Computed values

We ran r2SCAN on Tl$_{3}$Mg$_{3}$Gd$_{2}$ (Cmmm) and found that its cell volume per atom is 25.2 Å3/atom.

We ran r2SCAN+U on CoO$_{2}$ (I$\bar{4}$2d) and found that its cell volume per atom is 19.1 Å3/atom. In the lab, CoO2 (Cm) shows a volume of 10.12 Å³/atom (diffraction).

When NbTaNa$_{2}$O$_{6}$ (R3) is calculated with HSE06, the theoretical band gap is 4.27 eV.

We ran r2SCAN+U on VNaO$_{2}$ (I4$_{1}$/amd) and found that its density ρ is 4.24 g/cm3 and its energy relative to competing phases is 36 meV atom⁻¹.

We ran PBEsol on BaPt3Zn3Si2 (Cmcm) and found that its enthalpy of formation is -0.62 eV per atom.

We ran r2SCAN on TiMn$_{2}$CuO$_{6}$ (P$\bar{1}$) and found that its cell volume per atom is 10.2 Å3/atom.

When In$_{2}$Fe$_{3}$Ag$_{5}$S$_{10}$ (Pm) is calculated with r2SCAN+rVV10, the density ρ is 4.77 g/cm3, the energy relative to competing phases is 29 meV atom⁻¹ and the E$_{coh}$ per atom is 3.78 eV per atom.

We ran r2SCAN+U+V on Mn$_{2}$TbSmO$_{6}$ (Pmn2$_{1}$) (element: Mn) and found that its mean r2SCAN linear-response U is 6.81 eV and its average metal–ligand intersite Hubbard V from linear response (r2SCAN) is 0.86 eV.